crystal	symmetry	system	measured	functional	result
Cs2F6PdZn	Fm-3m	-	-	r²SCAN+rVV10	net spin moment 0.00 μB/atom
Ra2HfWO6	I4/mmm	-	-	DFT-HSE06	calculated direct gap E_g^dir 0.62 eV; mass per unit volume 10.49 g/cc
B4CoU	Pbam	-	-	DFT-r2SCAN	calculated band-gap energy 0.00 eV
BeSiN2 (beryllium silicon nitride)	Cmmm	-	BeSiN2 (wurtzite, P63mc): density 3.12 g/cm³ (pycnometric)	DFT-r2SCAN	mass per unit volume 3.14 g/cc; formation energy with respect to competing phases 54 meV per atom; cohesive energy (E_coh) 5.86 eV atom⁻¹
B6Ni12Y	R-3m	-	-	DFT-PBE	cell volume per atom 10.1 Å³/atom
Sn(IO3)4 (stannic iodate)	P-1	-	-	r²SCAN+rVV10	enthalpy of formation -0.58 eV atom⁻¹
AlBrSe	P3m1	-	AlBrSe (monoclinic, P21/m): density 2.98 g/cm³	r²SCAN+D4	mass per unit volume 3.73 g/cc
CsFeS2	I-4m2	-	-	DFT-PBE	calculated band-gap energy 0.13 eV
B4Ru2Tc2Th	P42	wavelength: 633, thickness: 10	-	DFT-r2SCAN	chroma 1; flat-surface solar absorptance 47 %; daylight transmission through a film of thickness 10 nm 18 %; spectral width of the hyperbolic region 0.00 eV
NaSbSe2	C2/c	-	-	DFT-r2SCAN	r2SCAN-calculated ε_inf 8.72
Gd2MgSi2	P4/mbm	-	-	DFT-r2SCAN	cell volume per atom 22.3 Å³/atom
Nb3Si	I-4	-	Nb3Si (Pm-3m): volume 18.79 Å³/atom (diffraction)	DFT-PBE	cell volume per atom 17.1 Å³/atom
CsNiO3	P63/mmc	-	-	r²SCAN+U	largest local moment 0.29 μB; magnetic polarization J 0.14 T; magnitude of the spin polarisation of the Fermi-level density of states 100 %; energy gain of the FM state over the most stable alternative spin configuration 6 meV per magnetic atom
CrIMnTe2	Pnma	-	-	DFT-r2SCAN	cell volume per atom 28.5 Å³/atom
B4Er2Ir5	Fmmm	-	-	DFT-PBE	incompressibility 221 GPa
BiCuI4	Imma	-	-	HSE06+D3	calculated band-gap energy 1.87 eV